First-principles data

[DFT (PBEsol)] AsInMo6 (Pm-3), neutral antisite As on the In sublattice (As(In)), 32-atom cell: average outward displacement of the defect's nearest neighbors = -0.056 angstrom, maximum change in position of a host atom = 0.057 angstrom
[DFT (LDA)] TiHfSe4 (P-3m1), Bi substituting for Hf, 1 in 4 (remark: doubtful: it includes the strain energy of another functional's geometry): ΔE_sub = 4.53 eV
[PBE+D3(BJ)] Bi4Cl4S3Se (Pm): mass per unit volume = 6.171 g cm⁻³, nearest-neighbor distance averaged over all atoms = 2.752 angstrom, a = 7.725 angstrom, b = 3.999 angstrom, lattice constant c = 10.04 angstrom, conventional unit-cell parameter β = 90.70 degrees
[MACE-MPA-0 (machine-learned potential)] NaLiY2Se4 (C2/m), (010) surface, 10.1 Å film: specific surface energy = 0.72 J/m^2
[DFT (PBE)] Al2PAs (P3m1), (11-20) surface, 11.9 Å film: E_vac − E_CBM = 3.87 eV
[DFT (r2SCAN)] rutile-type Br2Ca: calculated band gap = 5.00 eV
[rSCAN] NaPSn (P6_3mc): calculated largest gap near EF = 0.876 eV, calculated energy of the lowest unoccupied state relative to the highest occupied state = 0.876 eV [experiment: band gap 0.95 eV (powder, diffuse reflectance)]
[DFT (PBEsol)] AlAs3Ga3N (Pm): ΔE_mix vs. Pm Ga3AlN4 and Pm Ga3AlAs4 = 181.0 meV per atom
[HSE06@PBE] CaF4Sr (11-20) (R-3m), 4.0 Å film: calculated lowest direct band-gap energy E_dir = 7.892 eV
[DFT (PBEsol)] O4RuTi (100) (Cmmm), 9.7 Å film (remark: doubtful): maximum local spin moment = 1.033 μ_B
[DFT (LDA)] TaNbCN (R3m), neutral O interstitial, 28-atom cell, from the pure elements: defect formation enthalpy ΔHf = 0.32 eV
[WC] TiNb2Mo4 (Cm), neutral Ti vacancy, 28-atom cell, from the pure elements (remark: doubtful: it includes the strain energy of another functional's geometry): defect formation enthalpy ΔHf = 3.09 eV